Simulation summary

We ran r2SCAN+rVV10, from the optical spectrum on HfSc2Se4 (P21/m, no. 11) (wavelength: 633, thickness: 200) and found that its free-carrier plasma frequency ωp is 2.12 eV.
We ran r2SCAN+rVV10, from the optical spectrum on InNb6S8 (P-3) (wavelength: 633, thickness: 10) and found that its free-carrier plasma frequency ωp is 2.58 eV.
We ran r2SCAN+rVV10, from the optical spectrum on Li5Pt4Bi4 (P-43m) and found that its free-carrier plasma frequency ωp is 6.04 eV.
We ran r2SCAN+rVV10, from the optical spectrum on Ba2Hg2Sr (P4/mbm, no. 127) and found that its free-carrier plasma frequency ωp is 2.66 eV.
We ran r2SCAN, from the optical spectrum on Ga3Pd2Y (P6/mmm, no. 191) and found that its free-carrier plasma frequency ωp is 5.62 eV.
When Ba2Pd4Sb2Te (P-3m1, no. 164) is calculated with r2SCAN, from the optical spectrum, the free-carrier plasma frequency ωp is 3.25 eV.
When Sr2Zn3 (Cmcm, no. 63) (wavelength: 555, thickness: 10) is calculated with PBEsol, from the optical spectrum, the free-carrier plasma frequency ωp is 4.07 eV.
We ran r2SCAN, from the optical spectrum on CaIn2Pt (Cmcm, no. 63) and found that its free-carrier plasma frequency ωp is 4.91 eV.
We ran PBEsol, from the optical spectrum on B3C3Ca (P-62m, no. 189) (wavelength: 532, thickness: 10) and found that its free-carrier plasma frequency ωp is 4.40 eV.
We ran PBEsol, from the optical spectrum on Ag9Cu8Ga21O36 (P-3m1) (wavelength: 950, thickness: 10) and found that its free-carrier plasma frequency ωp is 2.63 eV.
We ran r2SCAN+rVV10, from the optical spectrum on Zr4NCl6 (P-3m1) and found that its free-carrier plasma frequency ωp is 2.78 eV.
We ran r2SCAN+rVV10, from the optical spectrum on Be3N4Ti2 (P-6m2, no. 187) and found that its free-carrier plasma frequency ωp is 2.89 eV.
When LiBa2Bi2Sb (I4mm) is calculated with r2SCAN+rVV10, from the optical spectrum, the free-carrier plasma frequency ωp is 4.92 eV.
We ran r2SCAN+rVV10, from the optical spectrum on AsBe (F-43m, no. 216) and found that its free-carrier plasma frequency ωp is 7.29 eV.
When Mg6AuSb2 (P63/mcm) is calculated with r2SCAN, from the optical spectrum, the free-carrier plasma frequency ωp is 6.95 eV.
When BiPtTe (P213, no. 198) is calculated with r2SCAN+rVV10, from the optical spectrum, the free-carrier plasma frequency ωp is 3.89 eV.
When CoSn (P6/mmm, no. 191) is calculated with r2SCAN, from the optical spectrum, the free-carrier plasma frequency ωp is 4.40 eV.
We ran r2SCAN, from the optical spectrum on CdP5Sn3Y (R3m, no. 160) and found that its free-carrier plasma frequency ωp is 3.05 eV.
We ran r2SCAN, from the optical spectrum on AuBe (P213) and found that its free-carrier plasma frequency ωp is 5.31 eV.
When C4IrSc3 (Immm, no. 71) is calculated with r2SCAN, from the optical spectrum, the free-carrier plasma frequency ωp is 3.69 eV.
We ran PBEsol, from the optical spectrum on MnP-type rhodium silicide (wavelength: 800, thickness: 10) and found that its free-carrier plasma frequency ωp is 2.33 eV. When RhSi (P213) is measured, the plasma energy is 1.39 eV (give or take 0.08, from 10 to 295 K, by optical reflectivity, on a single crystal).
We ran r2SCAN, from the optical spectrum on AlLiMgPt (F-43m, no. 216) and found that its free-carrier plasma frequency ωp is 7.64 eV.
We ran r2SCAN, from the optical spectrum on BaCaPt (Pnma) and found that its free-carrier plasma frequency ωp is 2.19 eV.
We ran r2SCAN, from the optical spectrum on AlMgPd (P4/nmm, no. 129) and found that its free-carrier plasma frequency ωp is 6.36 eV.
We ran r2SCAN+rVV10, from the optical spectrum on PSnSr (P4/nmm, no. 129) and found that its free-carrier plasma frequency ωp is 4.15 eV.
When Mg2ZnTe (Fm-3m) is calculated with r2SCAN+rVV10, from the optical spectrum, the free-carrier plasma frequency ωp is 4.73 eV.
When CaTl3 (Pm-3m) is calculated with r2SCAN, from the optical spectrum, the free-carrier plasma frequency ωp is 7.33 eV.
We ran PBE, from the optical spectrum on Tc2ZnZr3 (P-3m1, no. 164) (wavelength: 633, thickness: 10) and found that its free-carrier plasma frequency ωp is 4.04 eV.
When BaPt (P63/mmc, no. 194) is calculated with r2SCAN, from the optical spectrum, the free-carrier plasma frequency ωp is 2.41 eV.
We ran r2SCAN, from the optical spectrum on LiTiPt2 (I4/mmm) and found that its free-carrier plasma frequency ωp is 4.66 eV.
When CaNi2Si2 (I4/mmm, no. 139) is calculated with r2SCAN, from the optical spectrum, the free-carrier plasma frequency ωp is 5.51 eV.
When Ca3Zn2 (P4/mbm) is calculated with r2SCAN, from the optical spectrum, the free-carrier plasma frequency ωp is 3.98 eV.